crystal	space group	system	functional	remark	mean atomic volume [Å3/atom]	experiment
Sn3Ge12C	P3m1	-	PBEsol	-	23.6	-
C4H12I4N2	P-1	pressurized to 3 GPa	r²SCAN+D3(BJ)	-	12.4	C4H12I4N2 (P-1) at ambient pressure: volume 14.31 Å³/atom (85 K, diffraction)
Sr2HgAsSb	Cmc21	-	PET-OMAD-S (machine-learned potential)	-	30.1	-
In5GaP3Sb3	P3m1	uniaxially strained by -1.2% along [0001]	r2SCAN	-	29.1	-
GaIn2B2P4N	Imm2	-	PBEsol	-	16.0	-
BaRhO6Br	P312	-	r2SCAN	-	14.6	-
FeB-type zirconium monogermanide	-	-	SOGGA	-	18.2	-
Cu2HfP2	P-3m1	(0001) plane strained biaxially by -0.5%	r2SCAN	-	15.1	-
CaScSb2	I4/mmm	(001) plane strained biaxially by +3.6%	r²SCAN+rVV10	-	29.4	-
Si2CGe	Pmc2_1	(100) plane strained biaxially by -1%	PBEsol	-	14.7	-
TaNbNiAl5	Pmm2	-	HSE06	-	15.2	-
C13H16Ru	P2_12_12_1	pressurized to 8 GPa	r²SCAN+D3(BJ)	-	6.6	C13H16Ru (P212121) at ambient pressure: volume 8.90 Å³/atom (150 K, diffraction)
CuAu-type NbIr	-	-	mBEEF	-	15.4	volume 15.68 Å³/atom (diffraction)
Ta3Hg	Pm-3n	-	PBEsol	-	18.0	-
Fe11Si	Cmmm	pressurized to 6 GPa	SevenNet-0 (machine-learned potential)	-	11.1	-
Hf4Ti2SiGe3	Amm2	uniaxially strained by +2.4% along [100]	MACE-MPA-0 (machine-learned potential)	-	17.9	-
PbSn4Te5	R-3m	-	TM	-	31.6	-
Zr4PtCu	I422	(100) plane strained biaxially by -1%	BEEF-vdW	-	19.8	-
Ti4AlC2N3	R3m	-	r2SCAN	-	9.6	-
ilmenite NiTiO3	R-3	-2% uniaxial strain along [0001]	HSE06	-	9.9	unstrained NiTiO3 (R-3): volume 10.11 Å³/atom (diffraction)
SnPb9Si2	P-4m2	-	PET-OMAD-S (machine-learned potential)	-	36.6	-
Cd4SSe2Te	R3m	-	r2SCAN	doubtful	23.5	-
KBiTi2O6	R3	-	PBEsol	-	12.2	-
Ba2TaGeO6	P4/mmm	-	MACE-MPA-0 (machine-learned potential)	-	14.4	-
Fr2PdF5	P4/mmm	-	PET-MAD-S 1.6 (machine-learned potential)	-	22.0	-
Sc5Pb3	P6_3/mcm	-	r2SCAN	-	24.3	volume 23.90 Å³/atom (diffraction)
Ti3Mo2Al	P4/mmm	at 4 GPa	MACE-MPA-0 (machine-learned potential)	-	15.7	-
Mn2Ti3AlS8	R-3m	-	PBEsol	-	18.0	-
KCaPO4	P2_1/c	-	PBEsol	-	16.8	-
MoRh2Pt	Pmm2	-	vdW-DF-C09	-	14.3	-
SrCa4Mg	P4/mmm	-	WC	-	37.5	-
Fe2PtCu2Ni2	C2/m	-	MACE-MPA-0 (machine-learned potential)	-	12.3	-